Calculated properties

With r2SCAN, we obtain for ordered TaTe0.5S1.5 (No. 44) a magnetic moment per atom of 0.00 Bohr magnetons per atom.
With r2SCAN, we obtain for Hf2Au (I4/mmm) a rigidity modulus of 66 GPa and a tensile modulus of 171 GPa.
With r²SCAN+rVV10, we obtain for the (10-17) La2BiTe surface (No. 166) an E_surf of 0.81 J/m^2.
Calculations on the (102) surface of zinc aluminum telluride (ZnAl2Te4) (No. 121) with r²SCAN+rVV10 yield an E_surf of 0.54 J/m^2.
With r2SCAN, we obtain for the (201) Ta2MoIr surface (No. 131) an E_vac − E_F of 4.43 eV.
Calculations on the (210) beta-manganese monoboride surface with r2SCAN yield a r²SCAN ΔE_ads(H) of -0.55 eV, a r²SCAN ΔE_ads(N) of -1.09 eV and a difference in adsorption energies (H minus N) at the r²SCAN level of 0.538 eV.
Calculations on Mg3CrV16O36 (No. 1) with r²SCAN+U yield a density of 3.87 g cm⁻³ and an E_hull (compound itself excluded from the hull) of 79 meV per atom.
With PBEsol, we obtain for ZrTaN (No. 129) an atomic volume of 14.2 Å³/atom.
With LDA, we obtain for HfZr2O (C2/c) a magnetic moment per atom of 0.00 Bohr magnetons per atom.
With r2SCAN, we obtain for a dilute Cu impurity in Ta2SiC (No. 194) a solution enthalpy ΔH_sol of copper of 0.75 eV, a solution energy of Cu referenced to its chemical potential at saturation of 0.94 eV, a ΔV per Cu atom of -0.1 Å³ and an enthalpy of solution at saturation relative to that from the pure element of 0.19 eV.
With r2SCAN, we obtain for Sc17Ir6WO36 (No. 1) a formation energy from the elements of -2.91 eV atom⁻¹.
With r²SCAN+rVV10, we obtain for GaAsSe3 (No. 36) a density of 5.16 g cm⁻³, an E_hull (compound itself excluded from the hull) of 48 meV per atom and an E_coh per atom of 3.21 eV atom⁻¹.
Calculations on Ga35BN36 (No. 156) with r²SCANh yield an atomic volume of 11.1 Å³/atom.
Calculations on Ti2GeO6 (No. 72) with r2SCAN yield a density of 2.83 g cm⁻³, an E_hull (compound itself excluded from the hull) of 119 meV per atom and an E_coh per atom of 6.07 eV atom⁻¹.
With r2SCAN, we obtain for lanthanum trialuminide (LaAl3) (No. 221) a formation energy from the elements of -0.29 eV atom⁻¹. Measurements on LaAl3 (P63/mmc) find a formation enthalpy of -176 kJ/mol (powder, direct calorimetry).
Calculations on Pb2MnTeO6 (No. 225) with r²SCAN+U yield a density of 8.66 g cm⁻³. Measurements on it find a density of 8.643 g/cm³ (cubic, single crystal, X-ray density).
With r2SCAN, we obtain for the (02-21) surface of SrMgO2 (P3121) an E_surf of 1.20 J/m^2.
With r2SCAN, we obtain for BaPtCuAl5 (No. 44) a density of 5.71 g cm⁻³, an E_hull (compound itself excluded from the hull) of 2 meV per atom, an E_coh per atom of 4.28 eV atom⁻¹ and a density of states at the Fermi energy of 0.28 per eV per atom.
With r2SCAN, we obtain for Y3Pd7As4 (No. 12) a density of 8.75 g cm⁻³, an E_hull (compound itself excluded from the hull) of -17 meV per atom, an E_coh per atom of 4.74 eV atom⁻¹ and a density of states at the Fermi energy of 0.52 per eV per atom.
Calculations on a neutral Ga vacancy defect (Vac_Ga) in ZnGaPS (No. 156) (Ga-rich conditions) with r2SCAN yield an E_f of 4.08 eV.
With a hydrogen-like model (on r²SCAN's band mass), we obtain for B at an interstitial site (B_i) in palladium(II) selenide (PdSe) (No. 135) (remark: a hydrogen-like estimate) a donor ionization energy of 0.01 eV.
Calculations on B at an interstitial site (B_i) in Sc3Zr5N8 (No. 166) with r2SCAN (remark: with one N atom pushed out of its site) yield an interstitial boron binding energy of -4.05 eV and a relaxation volume of one B interstitial of 14.1 Å³.
Calculations on CdZn3Te4 (P-43m) with HSE06 yield a calculated band gap of 2.04 eV.
Calculations on CdAl4P4Se (No. 160) with r2SCAN yield a rigidity modulus of 41 GPa and a tensile modulus of 106 GPa.